DFT results

DFT (PBEsol) gives ordered Ga0.5Al0.5P (R3m, #160) a transverse speed of sound in a polycrystal of 3.822 km/s and an elastic Debye temperature of 461.3 K.
r2SCAN meta-GGA gives BaSnS3 (R-3c, #167) a formation energy of -1.24 eV per atom.
AFQMC gives LiMgGaO3 (Imm2, #44) a cohesive energy of 4.884 eV/atom.
WC gives SnZnSe2 (Cm, #8) a hole mass (harmonic mean over directions) of 0.416 m_e.
MGGAC predicts that BaMoAsO6 (P312) has a calculated band gap of 0.68 eV.
r2SCAN meta-GGA gives LiCa2AgBr6 (R3) (+4.5% uniaxial strain along [1-100], other dimensions held) a calculated smallest direct gap of 3.768 eV.
r2SCAN meta-GGA gives Na2LiGaF6 (Fm-3m, #225) (remark: without LO-TO splitting) a highest zone-center phonon frequency of 599 cm⁻¹.
AM05 predicts that ScZrTe (P4/nmm, #129) has a density of states within about 0.2 eV of the Fermi level of 0.663 states/eV per atom.
DFT-LDA predicts that V2AlC MAX phase (-1.5% biaxial strain in the (10-10) plane, other dimensions held) has a density of states within about 0.2 eV of the Fermi level of 0.541 states/eV per atom.
DFT (PBEsol) gives MgZrCu4 (F-43m, #216) a resistivity at 300 K of 25.7 μΩ cm.
rVV10 gives 1T-SnSe2 (P-3m1) (+3% shear strain between [11-20] and [1-100]) an energy relative to the unstrained cell of 2.431 meV/atom and a shear stress of 0.961 GPa.
PET-OMat-S (machine-learned potential) gives BeZnSn2Sb3P (P1) a bulk modulus of 48 GPa.
r2SCAN meta-GGA predicts that KTlInBr3 (Imm2, #44) has a volume of 36.7 Å³ per atom.
HSE06 hybrid DFT predicts that TiCu2Al (Fm-3m) (-1.5% uniaxial strain along [110]) has a lowest optical phonon at the zone centre (negative if imaginary) of 145.2 cm⁻¹.
DFT (PBEsol) predicts that W5Au (Cmmm) has a formation energy of 0.26 eV per atom.
DFT-LDA predicts that YLuPAsO8 (I-4m2, #119) (remark: doubtful: it includes the strain energy of another functional's geometry) has a formation energy of -3.06 eV per atom.
PET-OMAD-S (machine-learned potential) gives Mg2FeH6 (Fm-3m, #225) a shear modulus (Hill average) of 62.41 GPa, a Young's modulus (Hill average) of 147.6 GPa, an elastic constant C11 of 172.0 GPa, an elastic constant C12 of 30.19 GPa, an elastic constant C44 of 57.31 GPa and a Poisson's ratio (Hill average) of 0.182.
rMGGAC predicts that Ga3NP2 (I-4m2, #119) has a calculated band gap of 1.00 eV.
DFT (PBEsol) gives K2CdZnF6 (Fm-3m, #225) (remark: without LO-TO splitting) a highest zone-center phonon frequency of 517 cm⁻¹.
r2SCAN meta-GGA predicts that Hg4SeS2Te (Pm) has a density of 7.630 g/cm³, a mean distance to the nearest neighbour of 2.612 Å, a lattice constant a of 7.532 Å, a lattice constant b of 4.349 Å, a lattice constant c of 7.558 Å and a β of the conventional cell of 109.4 °.
DFT-LDA gives SnWO5 (Amm2, #38) a volume of 13.9 Å³ per atom.
rVV10 predicts that Sn2TiSe6 (C2/m, #12) has a bulk modulus of 34 GPa.
r2SCAN meta-GGA gives BaB2C2 (I4/mcm, #140) (remark: doubtful: the gap is so narrow that the bands may be crossed or inverted) a calculated band gap of 0.13 eV.
In experiments on unstrained Si2N2O (Cmc21), the volume is 11.70 Å³/atom (diffraction). OFR2 gives Si2N2O (Cmc2_1, #36) (+0.8% biaxial strain in the (100) plane) a volume of 12.1 Å³ per atom.